At the DFT-PBEsol level, AlScN2 in No. 166 shows a volume of 10 Å³/atom.
At the DFT-PBE level, CsCl-type GaRu shows a volume of 14 Å³/atom. As measured, it has a volume of 13.64 Å³/atom (diffraction).
According to DFT-PBEsol, 2H-silver gallium oxide has a volume of 12 Å³/atom. Experimentally, AgGaO2 (Pna21) has a volume of 13.59 Å³/atom (293 K, diffraction).
According to DFT-PBEsol, AlBAs2 in No. 115 has a volume of 18 Å³/atom.
At the PET-OMAD-S (machine-learned potential) level, Cd3Se2Te in P-3m1 shows a volume of 24 Å³/atom.
At the DFT (r2SCAN) level, Au2AgIn in P3m1 shows a volume of 19 Å³/atom.
According to TPSS, GaBNP in No. 156 has a volume of 12 Å³/atom.
According to DFT (r2SCAN), Ru2Nb in No. 139 has a volume of 15 Å³/atom.
At the SCAN level, α-GeTe in R3m (-0.8% biaxial strain in the (0001) plane) shows a volume of 26 Å³/atom. In the lab, unstrained GeTe (Fm-3m) shows a volume of 27.16 Å³/atom (diffraction).
At the PET-OMAD-S (machine-learned potential) level, zinc blende ZnS (pressure: 1.5 GPa) shows a volume of 19 Å³/atom. Experimentally, ZnS (F-43m) at ambient pressure has a volume of 20.51 Å³/atom (diffraction).
At the DFT-PBE level, wurtzite zinc oxide (pressure: 8 GPa) shows a volume of 12 Å³/atom. Measurements on ZnO (P63mc) at ambient pressure find a volume of 11.90 Å³/atom (298 K, diffraction).
According to AM05, NbTaC in No. 156 has a volume of 14 Å³/atom.